GaIn2 (space group I4/mmm), (001) surface, 18.9 Å film
functional: WC
remark: doubtful: it includes the strain energy of another functional's geometry
surface energy: 0.48 J/m²

dicalcium silicide (space group Fm-3m), (111) surface, 12.4 Å film
functional: r2SCAN+D3(BJ)
electron affinity: 1.97 eV

selenium (space group P3121), Sb(Se), 1 in 27
functional: GGA-PBEsol
lattice constant a: 4.041 Å
lattice constant c: 5.151 Å
mean distance from the doped site to its 2 nearest neighbours: 2.672 Å
change in volume per atom: 1.062 %

ZnInGaTe4 (space group I-4)
functional: GGA-PBE
hole mass (harmonic mean over directions): 0.196 m_e
highest zone-centre vibration of the computed cell: 199.0 cm⁻¹
energy of mixing from ZnIn2Te4 and ZnGa2Te4 in the I-4 structure: 2.106 meV/atom

Si3GeO8 (space group P3)
functional: GGA-PBE
highest zone-centre vibration of the computed cell: 1194 cm⁻¹

wurtzite zinc oxide (space group P63mc), (10-10) surface, 8.4 Å film
functional: GGA-PBEsol
ionization potential: 5.82 eV
experimental value: ionisation energy = 8 eV ((10-10) face)

ordered MgSn0.5Ge0.5O3 (space group R3), Si(Ge), 1 in 4
functional: HSE06@PBE
theoretical widest gap near the Fermi level: 4.984 eV
theoretical gap between filled and empty levels: 4.984 eV

C5Mo2Ta3 (space group Immm)
functional: PW91
density of states within about 0.4 eV of the Fermi level: 0.460 states/eV per atom